Li$_3$Ta$_8$Ir$_8$Al$_3$Sn$_5$ (001) surface in Pmm2, #25 by DFT-r2SCAN (remark: may be polar) => specific surface energy 2.4 J/m²
Li$_2$Rh$_3$Sn (02$\bar{2}$1) surface in P$\bar{3}$m1, #164 by r2SCAN+rVV10 => specific surface energy 1.7 J/m²
KH2PO4 in Fdd2 by DFT-r2SCAN => volume 12 A^3/atom [experiment: volume 11.85 Å³/atom (diffraction)]
Na$_3$LiMo$_6$Se$_8$ in P$\bar{1}$, #2 by DFT-r2SCAN => E$_f$ -0.9 eV/atom
TiNi4As2 in P42/mnm by DFT-r2SCAN => net spin moment 0.1 μ_B/atom
CsIrAs$_2$Se$_6$ (010) surface in C2/m, #12, against: InP by band alignment in G0W0 (on r2SCAN's bands) => G₀W₀ ionisation potential (IP) 5.88 eV, electron affinity χ at the G_0W_0 level 4.76 eV, electron injection barrier from InP at the most stable face (G0W0) -0.23 eV, VBO for holes coming from InP (G₀W₀, most stable face) -0.11 eV, lower of the electron and hole barriers from InP (G0W0) -0.23 eV
ZrGeSi in Cmcm, #63 by DFT-r2SCAN => modulus of rigidity (G) 90 GPa, modulus of elasticity in tension 218 GPa
Cs2AuN3 in P4/mbm by r2SCAN+rVV10 => volume 26 A^3/atom
MgTe6O13 in R-3, gap: HSE06 by the Bethe-Salpeter equation (on r2SCAN's bands, from HSE06's gap) => excitation energy of the lowest bright exciton (using the HSE06 band gap) 3.89 eV
(COTe)(CO2)7 in R3 by DFT-r2SCAN => B$_0$ 3 GPa
LiCd$_2$AlTe$_4$ (110) surface in I$\bar{4}$2m, #121 by HSE06, as a correction to r2SCAN+rVV10 (remark: about 0.4 eV less on a face of like energy) => HSE06 E$_{vac}$ − E$_{VBM}$ at the most stable surface 6.05 eV, depth of the HSE06 conduction band minimum below the vacuum level 3.58 eV
SbSeCl in P321, #150 by r2SCAN+D4 => calculated density 4.28 g/cc, formation energy ΔE$_{cp}$ relative to the most competing phases 59 meV/atom